Simulation summary

disodium tellurite in P21/c by DFT (r2SCAN) => calculated Eg (direct) 3.74 eV
IrTaZn in Cmcm by DFT-PBEsol => E_form -0.42 eV/atom
MgAl2GeSb4 in I-4 by an independent-particle absorption spectrum (r2SCAN+rVV10, shifted to HSE06's gap) => photovoltaic efficiency limit for an absorber thickness of 100 nm 12.2 %, optical anisotropy Δn (589 nm) 0.106, refractive index at 589 nm 3.52, calculated absorption onset offset E_onset − Eg 0.24 eV
Ba4Hf3TiO12 in Im-3m by DFT (r2SCAN) => total magnetic moment per atom 0.00 Bohr magnetons per atom
OsPdP6 in C2/m by DFT-PBEsol => PBEsol orientation-averaged coefficient of linear thermal expansion α at room temperature in the full quasiharmonic approximation 5.2 10⁻⁶/K, degree of compensation of positive thermal expansion by NTE modes at room temperature, calculated with PBEsol 0.0 %
CaCN2 in P63/mmc by DFT-PBEsol => E_form -0.92 eV/atom; vs experiment: CaCN2 (R-3m): formation enthalpy -85 kcal/mol (298 K)
CaF2HNa in R-3m by DFT (r2SCAN) => static dielectric constant κ 10.1
Cl2Se3Si2 in Imm2 by r2SCAN+D4 => volume 26.9 Å3/atom
ordered InGe0.5Si0.5O3 in P312 by hybrid DFT (HSE06) => energy relative to competing phases 45 meV per atom
K3RhH6F12 in R-3 by r2SCAN+rVV10 => volume 12.0 Å3/atom
potassium hexachloroplumbate in P312 by r2SCAN+rVV10 => total magnetic moment per atom 0.00 Bohr magnetons per atom
Na3YCl6 in R-3 by r2SCAN+rVV10 => total magnetic moment per atom 0.00 Bohr magnetons per atom
C2InNaO6 in Pbcn by hybrid DFT (HSE06) => calculated Eg (direct) 5.62 eV, volumetric mass density 3.60 g/cc
zirconium diphosphide in Pnma by r2SCAN+rVV10 => volume 16.7 Å3/atom; vs experiment: volume 16.69 Å³/atom (diffraction)
CuH2Na in I-42d, temperature: 600, bands: hse06, doping: 21 by r2SCAN's bands fitted to HSE06's (with spin-orbit coupling) => HSE06+SOC band gap of the bands used (negative for band overlap) 2.69 eV
chalcopyrite cadmium silicon arsenide by r2SCAN+rVV10 => total magnetic moment per atom 0.00 Bohr magnetons per atom
Al2BeTe4 in I-42m by r2SCAN+rVV10 => volume 28.8 Å3/atom
Mg5Sb2Te2 in R-3m by optB86b-vdW => volume 26.3 Å3/atom
AsF6Hg3 in Immm by r2SCAN, from the Fermi surface => mean free-carrier plasma frequency ωpl 3.60 eV
Br6Cu2Zr in Cm by DD-r2SCANH with spin-orbit coupling => DD-r2SCANH minimum direct gap minus fundamental gap 0.05 eV
BZr2 in R-3m by DFT (r2SCAN) => volumetric mass density 6.28 g/cc, energy relative to competing phases 32 meV per atom, cohesive energy (E_coh) 6.36 eV/atom, total DOS at the Fermi energy 0.53 per eV per atom
calcium thioaluminate in I-4, compare: structure by DFT-PBEsol => PBEsol equilibrium volume 22.01 Å3/atom, formation energy calculated with the PBEsol functional -1.380 eV/atom
Sb3SiTh5 in P63/mcm by r2SCAN+rVV10 => volumetric mass density 10.20 g/cc, energy relative to competing phases -35 meV per atom, cohesive energy (E_coh) 5.96 eV/atom, total DOS at the Fermi energy 0.85 per eV per atom
La2N in I41/amd by DFT-PBEsol => total magnetic moment per atom 0.00 Bohr magnetons per atom